How well do first-principles methods describe CaAl2Si2-type BaCd2As2?

### Lattice constant c
| source | value | notes |
|---|---|---|
| GGA-PBEsol | 7.608 Å | calculated |
| GGA-PBE | 7.755 Å | calculated |
| r²SCAN | 7.738 Å | calculated |
| measured | 7.674 Å | - |
| measured | 7.693 Å | powder, Guinier X-ray diffraction |

### Lattice thermal conductivity at 300 K
| source | value | notes |
|---|---|---|
| r2SCAN+rVV10 | 3.7 W/(m K) | calculated |
| PET-MAD-S 1.6 (machine-learned potential) | 3.066 W/(m K) | calculated |
| Slack's formula on r2SCAN+rVV10's elastic constants | 6.6 W/(m K) | calculated |
| PET-OMat-S (machine-learned potential) | 2.242 W/(m K) | calculated |
| GGA-PBEsol | 3.272 W/(m K) | calculated |
| measured | 2.8 W/(m K) | thermal conductivity, polycrystal, 300 K, less the electrons' part |
| measured | 2.83 W/(m K) | thermal conductivity, polycrystal, 295 K, laser flash |

### Band gap
| source | value | notes |
|---|---|---|
| GGA-PBE | 0.22 eV | calculated |
| LDA | 0.24 eV | calculated |
| r²SCAN | 0.72 eV | calculated |
| r2SCANh | 1.13 eV | calculated |
| evGW0 | 0.84 eV | calculated |
| r2SCAN+D4 | 0.79 eV | calculated |
| GLLB-SC | 0.78 eV | calculated |
| HSE | 0.98 eV | calculated |
| mBJ | 1.08 eV | calculated |
| GGA-PBEsol | 0.29 eV | calculated |
| HSE06 with spin-orbit coupling | 0.81 eV | calculated |
| PBE0@PBE | 1.42 eV | calculated |
| PBE+D4 | 0.20 eV | calculated |
| r2SCAN+D3(BJ) | 0.75 eV | calculated |
| measured | 0.73 eV | powder, photoluminescence |

### Lattice constant a
| source | value | notes |
|---|---|---|
| GGA-PBE | 4.59 Å | calculated |
| GGA-PBEsol | 4.503 Å | calculated |
| r²SCAN | 4.546 Å | calculated |
| measured | 4.516 Å | powder, Guinier X-ray diffraction |